First-principles data

* Y-Pt-In compound YPt₄In (F4̄3m), compare: mixture: LDA against the same mixture relaxed again formation energy with respect to competing phases (LDA) 35 meV atom⁻¹
* LaBiZrS5 (P21/c), no spin: r2SCAN+rVV10 ΔHf -1.64 eV/atom
* Ag₃CuF₆ (silver copper fluoride) (P2₁/c): r²SCAN ΔHf -1.45 eV/atom
* LaBiPdS₅ (lanthanum bismuth palladium sulfide) (P2₁/c): r2SCAN+rVV10 theoretical Eg (direct) 1.10 eV
* Pt2Ru3O7 (Cmc21): r²SCAN cell volume per atom 11.4 Å³/atom
* SrCr₃Si (strontium chromium silicide) (P2₁/m): r²SCAN ΔHf -0.14 eV/atom
* La3Si3Sb (C2/m): r²SCAN (remark: the magnetic order is undecided) net magnetization 0.04 μB/atom
* ZrAsF (P2): r2SCAN+rVV10 ΔHf -2.31 eV/atom
* Li₇P₃S₁₁ (P1̄): r2SCANh cell volume per atom 20.2 Å³/atom; vs experimental value: volume 19.75 Å³/atom (diffraction)
* Li₂MnAlH₆ (lithium manganese aluminum hydride) (Fm3̄m): r²SCAN density ρ 2.29 g/cm³, cohesive energy per atom 2.49 eV/atom
* Sb₃Te₅ (R3̄m): r2SCAN+rVV10 net magnetization 0.00 μB/atom
* InGeSb (Pnma): r2SCAN with spin-orbit coupling r2SCAN+SOC band gap 0.00 eV